First-principles data

Compound	Space group	System	Method	Result	measured
delafossite AgInO2	R-3m	-	HSE06+D4	calculated minimum direct band gap 2.577 eV	smallest direct gap = 3.0 eV (3-layer polytype, powder, diffuse reflectance)
VW2MoSi8	P2/m	-	PET-MAD-S 1.6 (machine-learned potential)	lowest optical-branch frequency at the BZ center (negative for an imaginary mode) 133.0 1/cm	-
ZnWO3	C2/m	-	r2SCAN meta-GGA	GH 49.09 GPa; Young's modulus (Voigt–Reuss–Hill average) 134.5 GPa; VRH Poisson's ratio 0.370; longitudinal sound velocity vl (polycrystalline) 5.222 km/s; transverse sound velocity vt of the polycrystalline aggregate 2.369 km/s; elastic-constant Debye temperature TD 354.5 K	-
matlockite (PbFCl)	#129	+3% (001) biaxial strain	GW (G₀W₀@PBE)	calculated Eg 4.78 eV	unstrained PbFCl (P4/nmm): band gap = 5.2 eV (single crystal, reflection spectroscopy)
intermetallic ZrAg	#221	-	DFT (PBEsol)	atomic volume 19.5 Å^3/atom	ZrAg (P4/nmm): volume = 19.85 Å³/atom (diffraction)
HfZrVN3 (hafnium zirconium vanadium nitride)	#107	-	DFT (PBEsol)	calculated Eg 0.00 eV	-
GeSi2	Imm2	-	DFT (PBEsol)	lowest optical-branch frequency at the BZ center (negative for an imaginary mode) 98.15 1/cm	-
NiFeO3 (nickel iron oxide)	#155	-	DFT (PBE)	atomic volume 9.4 Å^3/atom	-